| crystal | symmetry | system | method | remark | result | measured |
|---|---|---|---|---|---|---|
| HfSeSi | P4/nmm | - | r2SCAN+rVV10 | - | volume 18.0 Å³ per atom | volume 18.27 Å³/atom (diffraction) |
| AgGaMg2Te4 | Pmn21 | - | r2SCAN meta-GGA | - | density 4.73 g/cm³; energy above competing phases 15 meV/atom; cohesive energy 2.96 eV/atom | - |
| Be2GeSiN4 | Pc | (001) surface | r2SCAN meta-GGA | - | surface energy 2.34 J/m² | - |
| GdTl | P4/mmm | (110) slab | r2SCAN meta-GGA | - | surface energy 0.87 J/m² | - |
| GaSnY2 | P21/m | - | DFT (PBEsol) | - | calculated band gap 0.00 eV | - |
| Au2NaZn3 | P6/mmm | - | r2SCAN meta-GGA | - | density 9.38 g/cm³; energy above competing phases 32 meV/atom; cohesive energy 2.32 eV/atom; states at Fermi level 0.36 per eV per atom | - |
| two-layer pseudowollastonite (CaO3Si) | C2/c | - | r2SCAN meta-GGA | - | elongation of the equilibrium shape 1.28; flatness of the equilibrium shape 1.14; share of the equilibrium shape on its main form of face 27 %; mean surface energy of the equilibrium shape 0.939 J/m²; formation energy of a 5 nm particle -3.157 eV per atom; sphericity of the equilibrium shape 0.90 | - |
| InNi15O32Si8 | Cm | - | r2SCAN+U | the magnetic order is undecided | magnetic moment 0.00 μB per atom | - |
| BMn2O4 | P21/c | - | r2SCAN+U, with faces that a learned potential relaxed and DFT didn't | - | formation energy of a 5 nm particle, from slabs that a learned potential relaxed and DFT didn't -2.221 eV per atom | - |
| CsI5 | Cmcm | - | r2SCAN+rVV10 | - | magnetic moment 0.00 μB per atom | - |
| AsNdOZn | P4/nmm | - | HSE06 hybrid DFT | - | formation energy -1.92 eV per atom | - |
| CuIn3Sb2Te2 | P-4m2 | - | r2SCAN+rVV10 | - | density 5.82 g/cm³; energy above competing phases 13 meV/atom; cohesive energy 3.07 eV/atom | - |
| ZrGeO4 | I41/amd | - | HSE06 hybrid DFT | - | calculated least direct gap 6.37 eV; calculated band gap with spin-orbit coupling 6.37 eV; density 5.39 g/cm³; energy above competing phases 11 meV/atom | - |
| Hg3Se2Tl | C2/m | - | HSE06 hybrid DFT | - | calculated band gap 0.19 eV | - |
| N48SbSc15W16 | P1 | without spin polarization | r2SCANh | - | calculated band gap 1.28 eV | - |
| Bi2CaPd3 | C2/m | (201) slab | the study of adsorption in HSE06 (starting from r2SCAN's structures) | - | adsorption energy of S by HSE06 -1.03 eV | - |
| Pd5SnTe2 | I4/mmm | (001) slab | RPBE | - | adsorption energy of H by RPBE 0.84 eV | - |
| STi | P-6m2 | (11-20) slab | r2SCAN meta-GGA | - | work function 3.63 eV | - |
| O7Pb3Ti2 | I4/mmm | - | HSE06 hybrid DFT | - | calculated band gap 2.61 eV | - |
| Ag2PdSe | Cmcm | (130) slab | RPBE | - | work function 4.52 eV | - |
| Co2Ge | Pnma | (210) slab | r2SCAN meta-GGA | - | surface energy 1.41 J/m² | - |
| Ag3Pd2Sr | P6/mmm | (10-11) slab | r2SCAN meta-GGA | - | surface energy 1.08 J/m² | - |
| O6Sr2WZn | P21/c | (10-1) slab | r2SCAN meta-GGA | - | surface energy 1.02 J/m² | - |
| SbSc5Se4 | Immm | - | r2SCAN+rVV10 | 99% if the elements aren't told apart | share of the equilibrium shape on its main form of face 68 % | - |
| Ba2PtSb2 | C2/m | (112) surface | r2SCAN+rVV10 | - | surface energy 0.63 J/m² | - |
| RbRu2S2 | I4/mmm | - | r2SCAN+rVV10 | - | bulk modulus 74 GPa | - |
| GaMn3N | Pm-3m | (100) slab | r2SCAN meta-GGA | on the Mn2N side of (100), next to Mn | energy of H2's fragments side by side in r2SCAN -0.38 eV; transition-state energy for splitting H2 in r2SCAN 0.39 eV | - |
| PrRh2Zn4 | I4/mmm | neutral Zn vacancy | r2SCAN meta-GGA | 4f moments left out | change of the net moment by a vacancy 0.00 μB | - |
| Be3Ta | R-3m | (0001) slab | r2SCAN meta-GGA | - | surface energy 2.85 J/m² | - |
| GeLi2S4Sr | I-42m | (110) slab | r2SCAN meta-GGA | - | surface energy 0.57 J/m² | - |
| AgBiW2O8 | C2/m | (110) surface | band alignment (HSE06, as a correction to r2SCAN) | about 1.0 eV less on a face of like energy | barrier for holes from InP by HSE06 1.81 eV | - |
| AlLu15O16Se8 | Cm | (40-3) slab | r2SCAN meta-GGA | - | surface energy 0.74 J/m² | - |